Q: What does optB86b-vdW give for neutral antisite Ge on the Ga sublattice (GeGa) in tetragonal LaZn2GaGe in P4/nmm, #129 (relative to the pure elements, supercell of 40 atoms) (remark: doubtful: it includes the strain energy of another functional's geometry)?
A: The formation energy E_f is 0.27 eV.

Task: estimate the r2SCAN+D3(BJ)-ATM result for As substituting for O (next to 4 Sc) in ScO2 in C2/m (1 in 16).
Answer: energy of substitution 5.75 eV

Task: estimate the r2SCAN+rVV10 result for Cl substituting for Se (ClSe) in tetragonal LiInSe2 in I4_1/amd, #141 (on 1 of 16 sublattice sites).
Answer: energy of substitution -1.09 eV

Task: estimate the OFR2 result for a (100)-oriented orthorhombic InTaO4 surface in Cmmm, #65 (16.9 Å slab).
Answer: conduction band minimum below the vacuum level 5.87 eV

Q: What does PET-OMat-S+D3(BJ) (machine-learned potential) give for tetragonal BeCdSn2As4 in I-4, #82?
A: The bulk modulus is 59 GPa.

Task: estimate the rVV10 result for S substituting for N (SN) (next to 6 W) in hexagonal W2MoN3 in P-6m2, #187 (on 1 of 12 sublattice sites) (remark: doubtful: it includes the strain energy of another functional's geometry).
Answer: energy of substitution 2.19 eV

Q: What does optB86b-vdW give for a (100)-cut slab of HfAgZn (around 8 Å in thickness, indices relative to the ordered structure's axes, outermost Ag exchanged for Au)?
A: The mean density of states in a window of roughly ±0.2 eV centred on EF is 0.838 states/eV per atom.

Task: estimate the r2SCAN+rVV10 result for Al substituting for Fe (AlFe) in pyrite-type FeF2 (on 1 of 16 sublattice sites).
Answer: energy of substitution -6.20 eV

Q: What does DFT-PBEsol give for a neutral F-site vacancy (VF) (next to 1 Al) in Na2MgAlF7 weberite (44-atom host supercell)?
A: The net μ_spin per cell is 1 μ_B and the maximum spin magnetic moment on a single atom is 0.044 μ_B.

Task: estimate the EAM (force field) result for a (110)-oriented tetragonal Fe2Pd3Au surface in P4/mmm, #123 (7.7 Å slab).
Answer: surface energy per unit area 1.56 J m-2

Q: What does DFT-HSE06 give for Cd substituting for Zn (CdZn) in rhombohedral Sr3ZnPtO6 in R-3c, #167 (on 1 of 4 sublattice sites)?
A: The calculated maximum gap around the Fermi energy is 4.151 eV and the calculated ε(lowest unoccupied) − ε(highest occupied) is 4.151 eV.

Task: estimate the DFT-r2SCAN result for a (11-20)-oriented rhombohedral B2PSb surface in R3m, #160 (6.9 Å slab).
Answer: average nearest-neighbor distance ⟨dNN⟩ 2.033 angstrom, slab thickness between the outermost nuclei 6.172 angstrom and closest atom–atom distance 1.895 angstrom

Q: What does OFR2 give for orthorhombic MnFe5Sn2 in Amm2, #38?
A: The mean density of states in a window of roughly ±0.4 eV centred on EF is 0.665 states/eV per atom, the spin polarization near the Fermi level is -3.34 % and the maximum spin magnetic moment on a single atom is 2.523 μ_B.

Q: What does DFT-r2SCAN give for monoclinic VCu5 in P2/m, #10?
A: The mean density of states in a window of roughly ±0.4 eV centred on EF is 0.549 states/eV per atom, the spin polarization near the Fermi level is 24.59 % and the maximum spin magnetic moment on a single atom is 2.088 μ_B.

Task: estimate the r2SCAN+SOC result for Pb substituting for Ge (PbGe) (site 2 of 2) in trigonal Y2Ge in P31m, #157 (on 1 of 9 sublattice sites).
Answer: mean density of states in a window of roughly ±0.4 eV centred on EF 1.103 states/eV per atom

Q: What does HSE03 give for the (10-10) surface of MgLaCu2 in P63/mmc (7.9 Å film) (remark: doubtful: it includes the strain energy of another functional's geometry)?
A: The surface energy per unit area is 1.14 J m-2.

Q: What does DFT-HSE06 give for Rh substituting for Ga (RhGa) (site 2 of 2) in hexagonal Ga2S3 in P6_1, #169 (on 1 of 12 sublattice sites) (remark: doubtful: two programs disagree under PBEsol)?
A: The avg. dopant–NN distance (4 neighbors) is 2.371 angstrom.

Q: What does DFT-PBEsol give for Sb substituting for Ga (SbGa) in Cr2GaC MAX phase in P6_3/mmc, #194 (on 1 of 8 sublattice sites)?
A: The mean density of states in a window of roughly ±0.4 eV centred on EF is 0.901 states/eV per atom, the spin polarization near the Fermi level is 0.02 %, the net μ_spin per cell is 1.205 μ_B and the maximum spin magnetic moment on a single atom is 0.634 μ_B.

Q: What does DFT-r2SCAN give for a neutral Te vacancy in Sc2SbTe in R3m (28-atom cell, from the pure elements)?
A: The formation energy E_f is 3.98 eV.

Q: What does DFT-PBEsol give for a (100)-oriented tetragonal Co3Ni surface in I4/mmm, #139 (7.0 Å slab)?
A: The net spin moment is 1.49 μB/atom.

Task: estimate the vdW-DF-C09 result for a neutral In-site vacancy (VIn) in tetragonal ordered In0.4Al0.6Sb in I-4m2, #119 (30-atom host supercell).
Answer: calculated maximum gap around the Fermi energy 0.595 eV and calculated ε(lowest unoccupied) − ε(highest occupied) 0.000 eV

Q: What does DFT-PBEsol give for neutral antisite Co on the Si sublattice (CoSi) in orthorhombic Fe2Co5Si in Pbam, #55 (relative to the pure elements, supercell of 32 atoms)?
A: The formation energy E_f is 2.02 eV.

Task: estimate the EAM (force field) result for the (11-20) surface of PtPd5 in P-6m2 (6.8 Å film).
Answer: surface energy per unit area 1.92 J m-2

Q: What does DFT-r2SCAN give for the (11-20) surface of Sn2AsTe in R-3m (8.4 Å film)?
A: The average nearest-neighbor distance ⟨dNN⟩ is 2.807 angstrom, the slab thickness between the outermost nuclei is 6.955 angstrom and the closest atom–atom distance is 2.728 angstrom.

Q: What does WC give for a (010)-oriented orthorhombic Sc2WBiO8 surface in Cmmm, #65 (10.3 Å slab)?
A: The workfunction is 6.09 eV.

Q: What does PBEsol+SOC give for a (100)-cut slab of La3GeN (ca. 10 Å thick, in the ordered crystal's own setting)?
A: The mean density of states in a window of roughly ±0.2 eV centred on EF is 0.799 states/eV per atom.

Q: What does DFT-PBEsol give for neutral antisite Mn on the Mg sublattice (MnMg) (next to 12 Mg) in hexagonal Mg14MnGa in P-6m2, #187 (48-atom host supercell)?
A: The mean density of states in a window of roughly ±0.4 eV centred on EF is 0.481 states/eV per atom, the spin polarization near the Fermi level is -27.57 %, the net μ_spin per cell is 14.22 μ_B and the maximum spin magnetic moment on a single atom is 3.848 μ_B.

Task: estimate the DD-RSH-CAM result for trigonal ordered Sc0.25In0.375Ga0.375N in P3m1, #156.
Answer: calculated maximum gap around the Fermi energy 1.808 eV and calculated ε(lowest unoccupied) − ε(highest occupied) 1.808 eV

Q: What does PBEsol+DMFT give for a (100)-oriented tetragonal MnPd2Ga surface in I4/mmm, #139 (7.9 Å slab)?
A: The largest long-lived d-shell local moment in the paramagnetic state is 4.113 μ_B and the max. instantaneous d moment is 4.170 μ_B.

Task: estimate the HSE06+D3(BJ) result for a nanosheet of rhombohedral Nb3VTe8 in R-3m, #166 (3-layer-thick film) (remark: not the ground state; doubtful).
Answer: workfunction 4.90 eV

Q: What does DFT-r2SCAN give for a (001)-oriented orthorhombic Sr3SiO surface in Pnma, #62 (3.5 Å slab)?
A: The calculated energy band gap is 0.27 eV.
Experiment gives bulk Sr3SiO (Pnma) a band gap of 0.84 eV (powder, diffuse reflectance).

Q: What does DFT-PBEsol give for the (110) surface of Ir3Co4Pt in P4mm (5.6 Å film)?
A: The surface energy per unit area is 2.95 J m-2.